DFT results

Within r²SCAN+D4, Cu3O in P-31m is found to have a cell volume per atom of 10.6 Å³/atom.
Measurements on Cr3Si (Pm-3n) find a volume of 11.81 Å³/atom (diffraction). Within r²SCAN, Cr3Si (trichromium silicide) in Fm-3m (remark: doubtful) is found to have a cell volume per atom of 12.1 Å³/atom.
Within MACE-MPA-0 (machine-learned potential), CsGeSbI6 in P312 (at 3 GPa) is found to have a cell volume per atom of 41.3 Å³/atom.
Within HSE, BaCuZn3 in I4mm is found to have a cell volume per atom of 22.1 Å³/atom.
Within r²SCAN, Mg2HfZr3In6 in I4mm is found to have a cell volume per atom of 22.0 Å³/atom.
Within GGA-PBEsol, Y2NiZnSi2 in Pmm2 (at 5 GPa) (remark: doubtful: it relaxed to a cell whose proportions differ from the given one's by over 8%) is found to have a cell volume per atom of 17.2 Å³/atom.
CrRh2 in P63/mmc (-1% biaxial strain in the (11-20) plane) was studied in GGA-PBEsol, where its cell volume per atom equals 12.6 Å³/atom.
In experiments on unstrained Zr3N4 (I-43d), the volume is 10.94 Å³/atom (diffraction). Within AM05, cubic zirconium(IV) nitride (+1% biaxial strain in the (110) plane) is found to have a cell volume per atom of 10.9 Å³/atom.
Within PET-OMat-S (machine-learned potential), B4P2AsSb in P-4m2 is found to have a cell volume per atom of 13.8 Å³/atom.
In2Al3As5 in I-4m2 was studied in DFT-LDA, where its cell volume per atom equals 24.3 Å³/atom.
Within CHGNet 0.3.0 (machine-learned potential), AlB3N4 in P-4m2 (+2.4% biaxial strain in the (001) plane) is found to have a cell volume per atom of 7.1 Å³/atom.
Within B3PW91, Cu2MgGeSe4 in I-42m is found to have a cell volume per atom of 23.0 Å³/atom.